Experimentally, TiSe2 (P-3m1) has a volume of 21.60 Å³/atom (diffraction). At the MACE-MPA-0 (machine-learned potential) level, orthorhombic titanium(IV) selenide [Pbca, #61] shows a volume of 20.1 Å³/atom.
According to DFT-HSE06, Al3P2Bi [P-4m2] has a volume of 23.8 Å³/atom.
At the MACE-MPA-0 (machine-learned potential) level, tetragonal Ga₄AlP₄As [I4̄m2, #119] shows a volume of 21.4 Å³/atom.
According to MS1, cubic Ti₆Ga₂O [Fm3̄m, #225] has a volume of 14.9 Å³/atom.
According to DFT-PBEsol, orthorhombic ordered Ge₀.₅Si₀.₅O₂ [Cmmm, #65] (-2% isotropic strain within the (001) plane) has a volume of 8.4 Å³/atom.
At the DFT-PBEsol level, NiCuAs [P4/nmm] shows a volume of 13.0 Å³/atom.
At the PBEsol0+SOC level, tetragonal Hg₄SSeTe₂ [I4̄2m, #121] shows a volume of 29.8 Å³/atom.
At the optB88-vdW level, orthorhombic Ga₂Sb₄N₃As₃ [Pmm2, #25] shows a volume of 20.7 Å³/atom.
In experiments on LiTa3O8 (C2/c), the volume is 11.41 Å³/atom (diffraction). At the SCAN+rVV10 level, monoclinic LiTa₃O₈ [Cm, #8] shows a volume of 13.1 Å³/atom.
According to PET-OMat-S (machine-learned potential), monoclinic Pt₅Ga [P2/m, #10] has a volume of 15.4 Å³/atom.
According to MACE-MPA-0 (machine-learned potential), Sr3ZrAl2O9 [P-3m1] has a volume of 12.4 Å³/atom.
According to PET-OMAD-S (machine-learned potential), trigonal BaGaSb [P3m1, #156] has a volume of 31.1 Å³/atom.